When Ni3In5Al in P3m1 is calculated with MACE-MPA-0 (machine-learned potential), the energy of formation is -0.2 eV per atom.
We ran WC on Heusler Ga2RhLi and found that its energy of formation is -0.6 eV per atom.
When AgMo3S3 in P6_3/m is calculated with DFT (LDA), the energy of formation is -0.5 eV per atom.
We ran PET-OMAD-S (machine-learned potential) on Al2GaN3 in Cm (ordered, space group Cm, 50% unlike pairs) and found that its energy of formation is -1.2 eV per atom.
We ran revTPSS on AlB2As2P in P3m1 (remark: doubtful: it includes the strain energy of another functional's geometry) and found that its energy of formation is 0.0 eV per atom.
When ZrSi5C2Ge4 in Cm is calculated with PET-OMat-S (machine-learned potential), the energy of formation is 0.1 eV per atom.
We ran r2SCAN+rVV10 on Sc4YN5 in Immm (remark: doubtful: it includes the strain energy of another functional's geometry) and found that its energy of formation is -2.2 eV per atom.
When TaInCa2O6 in P4/mmm is calculated with MACE-MPA-0 (machine-learned potential), the energy of formation is -2.7 eV per atom.
We ran PBE+D3(BJ) on orthorhombic MgGeN2 and found that its energy of formation is -0.6 eV per atom.
We ran DFT-PBEsol on TlCr2 in I4/mmm and found that its energy of formation is 0.6 eV per atom.
We ran DFT-PBE on Al3SbAs2 in P3m1 and found that its energy of formation is -0.4 eV per atom.
We ran PET-OMAD-S (machine-learned potential) on HfZr2N3 in C2/m (C2/m order with 50% unlike pairs) and found that its energy of formation is -2.0 eV per atom.
When hexagonal GaInO3 in P6_3/mmc is calculated with DFT-PBEsol, the energy of formation is -1.8 eV per atom.
When Cu3Au-type SnPt3 is calculated with revPBE, the energy of formation is -0.4 eV per atom. Experimentally, it has a formation enthalpy of -200 kJ/mol (give or take 0.022, at 298 K, by direct calorimetry).
When CsLaHf2Se6 in P-6m2 is calculated with AM05 (remark: doubtful: it includes the strain energy of another functional's geometry), the energy of formation is -1.3 eV per atom.
We ran PET-MAD-S 1.6 (machine-learned potential) on Ga5InAs6 in P3m1 and found that its energy of formation is -0.4 eV per atom.